Computed values

Th3SiBi2 (P-3m1, No. 164) / PBEsol / calculated density 10.27 g/cc / E_hull (compound itself excluded from the hull) 51 meV per atom / electronic density of states at the Fermi level N(E_F) 0.57 per eV per atom
NaAlO2 (Fd-3m, No. 227) / HSE06 / calculated direct gap E_g^dir 2.87 eV
IrAg8 (I4/mmm, No. 139), (110)-oriented surface / r2SCAN / vacuum work function 4.26 eV
perovskite Ti3AlC, (100)-oriented surface / r2SCAN / surface energy σ 2.07 J/m²
Mn2Si (I4/mmm) / OFR2 / calculated density 7.32 g/cc / electronic density of states at the Fermi level N(E_F) 0.63 per eV per atom [experiment: Mn2Si (phase not stated): density = 6.2 g/cm³ (288 K)]
RbLiO (Pnma), (001) surface / r2SCAN / surface energy σ 0.28 J/m²
HfMnFe4 (F-43m, No. 216) / r2SCAN / K_0 135 GPa
Co2Te3O8 (C2/c) / r²SCAN+U (remark: not an altermagnet) / current spin polarization along the optimal direction 0.00 % / maximum altermagnetic splitting ΔE_max 0.00 eV / mean altermagnetic band splitting 0.000 eV
Pt4Si (P4/nmm) / r2SCAN / shear elastic modulus 72 GPa / E 198 GPa
W2B (I4/mcm), (112) surface / r2SCAN / surface energy σ 3.55 J/m²
TiO (Fm-3m, No. 225) / r2SCAN / K_0 186 GPa
CaB2C6 (Cmmm, No. 65) / r2SCAN / magnetic moment 0.00 μB per atom
Zr2Co17 (R-3m, No. 166) / r2SCAN / magnetic moment 1.45 μB per atom
tetragonal Zn2TiO4 / r2SCAN / K_0 179 GPa [experiment: Zn2TiO4 (alloy, Fd-3m): bulk modulus = 162 GPa (synchrotron XRD in a diamond-anvil cell)]
Ba3Sb2O (Pbam), (120) surface / r2SCAN / surface energy σ 0.56 J/m²
olivine-type LiCoAsO4 / r²SCAN+U / calculated density 4.45 g/cc / E_hull (compound itself excluded from the hull) 6 meV per atom
MnCoGa (P3m1) / r2SCAN / average volume per atom 12.3 Å³ per atom
kagome-staircase Ni3V2O8 / r2SCAN / calculated density 4.93 g/cc / E_hull (compound itself excluded from the hull) -24 meV per atom / cohesion energy 5.51 eV atom⁻¹ [experiment: density = 4.86 g/cm³ (powder, X-ray density, X-ray and neutron diffraction)]
CuIn3P2S2 (P-4m2, No. 115) / AFQMC on cohesion (with the RPA's size correction) / auxiliary-field QMC cohesive energy E_coh 3.552 eV atom⁻¹ / ratio of the correlation contribution to the total cohesive energy 46 %
Nb8Mn (I4/mmm, No. 139), (301)-oriented surface / r2SCAN / surface energy σ 2.20 J/m²
ZrTi2N (Cmmm, No. 65) / r2SCAN / K_0 148 GPa
Nb3Ni3C (Fd-3m, No. 227), temperature: 300 / Boltzmann equation in PBEsol (remark: without scattering by electrons; metallic, and in good metals electrons carry most of the heat; the lattice part leaves out scattering by electrons, so may be too high) / isotropic average of κ_ph at room temperature from the Peierls-Boltzmann equation at the PBEsol level 3.63 W m-1 K-1 / PBEsol Boltzmann-transport lattice thermal conductivity κ_l along the lowest-κ direction at room temperature 3.63 W m-1 K-1 / κ_L,max/κ_L,min at room temperature from the PBEsol phonon BTE 1.00
Na2LiP (P63/mmc, No. 194) / r²SCAN+rVV10 / K_0 32 GPa
vacancy-ordered double perovskite Cs2SnCl6 (Fm-3m) / HSE06 / calculated direct gap E_g^dir 3.94 eV [experiment: optical gap = 4.89 eV (powder, diffuse reflectance)]